Computed values

* Si3GeC2O4 (space group C2): rSCAN (remark: doubtful: it includes the strain energy of another functional's geometry) formation energy from the elements -1.44 eV per atom
* 2H-WSSe, 2D sheet, 2 ML: DFT (LDA) electron effective mass m* 0.60 m0
* Au₄ZrHf (space group C2/m, no. 12): DFT-PBEsol cell length a 9.418 angstrom, lattice constant b 3.523 angstrom, c lattice constant 7.115 angstrom, volumetric mass density 16.07 g/cm3, average nearest-neighbour interatomic distance 2.879 angstrom, β (conventional cell) 112.2 degrees
* α-quartz SiO₂(0001) surface, film 7.3 angstroms in thickness: HSE06@PBE theoretical energy band gap 5.54 eV [lab value: bulk SiO2 (P3121): band gap = 8.6 eV (XPS valence edge plus core-level electron energy loss onset)]